Simulation summary

Calculations on NaLiNb₂O₆ in R3, No. 146 (-2.4% (0001) biaxial strain) with DFT-PBEsol yield a mh* (harmonic average over directions) of 2.342 m_0, an elastic strain energy of 9.615 meV/atom and an average in-plane stress (tensile positive) of -5.516 GPa.
With DFT-PBE, we obtain for SnAl₂ in P3̄m1, No. 164 an enthalpy of formation of 0.18 eV atom⁻¹.
Calculations on FeNi₅ in P3̄m1, No. 164 (uniaxial strain ∥ [0001]: -1.2%) with EAM (force field) yield an average volume per atom of 10.9 Å^3/atom.
With DFT-PBE, we obtain for HfMoS₄ in P4̄m2, No. 115 a total magnetic moment per atom of 0.33 μB/atom.
With PBE0, we obtain for ordered Sn₀.₅Ge₀.₂₅Si₀.₂₅ in R3m, No. 160 (+1.2% (0001) biaxial strain) a calculated smallest direct gap of 0.424 eV.
Calculations on ordered W₀.₂₅Mo₀.₇₅S₂ in Imm2, No. 44 (uniaxial strain ∥ [100]: -1.5%) with PBE+D3(BJ) yield a mh* (harmonic average over directions) of 0.712 m_0, an elastic strain energy of 2.987 meV/atom and a σ (uniaxial, tension positive) of -3.572 GPa.
Calculations on ordered Sn₀.₁₂₅Ge₀.₇₅Si₀.₁₂₅ in Cm, No. 8 (+1.5% (001) biaxial strain) with LAK yield an electronic DOS in a window of about ±0.2 eV centered on the Fermi energy of 0.007 states/eV per atom.
Calculations on Hf2TaNbN4 in P3m1 (P3m1 order with 10% unlike pairs) with DFT-PBEsol yield an electronic DOS in a window of about ±0.4 eV centered on the Fermi energy of 0.299 states/eV per atom and a relative energy taking the P3m1 atomic ordering with 20% unlike-species pairs as zero of 8.749 meV/atom.
In experiments on GaAlO3 (alloy, R-3c), the band gap is 6.45 eV (film, XPS energy-loss onset). Calculations on GaAlO₃ in R3̄, No. 148 with PBE0@PBE yield a calculated electronic band gap of 6.20 eV.
With PET-MAD-S 1.6 (machine-learned potential), we obtain for Ga₂Al₂NP₃ in Cm, No. 8 an enthalpy of formation of -0.63 eV atom⁻¹.
Calculations on CoAgCu2 in Pmm2 (-1.6% uniaxial strain along [001]) with AM05 yield a calculated electronic band gap of 0.00 eV.
Calculations on lithium metagermanate in Cmc2₁, No. 36 (+0.5% (010) biaxial strain) with rigid-ion Morse (force field) yield a frequency of the lowest Γ-point optical mode (negative values denote imaginary frequencies) of 129.0 1/cm.
Calculations on MoPtS₃Se in Pm, No. 6 with DFT (LDA) yield an electronic DOS in a window of about ±0.2 eV centered on the Fermi energy of 0.303 states/eV per atom and a largest local magnetic moment (spin contribution) of 0.000 μ_B.
With optB88-vdW, we obtain for zirconium diselenide in Fm3̄m, No. 225 an enthalpy of formation of -1.08 eV atom⁻¹.
With DFT-PBE, we obtain for MnNiAl in P6₃/mmc, No. 194 (uniaxial strain ∥ [11̄00]: +2%) a mean lateral strain ε_lat of -0.520 %.
With DFT-PBEsol, we obtain for LaYPt4Ga4 in P4mm (at 4 GPa) an a of 4.113 angstrom, a c of 10.62 angstrom, a theoretical density of 11.89 g cm⁻³, an average nearest-neighbor distance of 2.599 angstrom, a shortest bond length from Pt to its first coordination sphere of 2.391 angstrom and a longest Pt–neighbour distance in the first coordination sphere of 2.533 angstrom.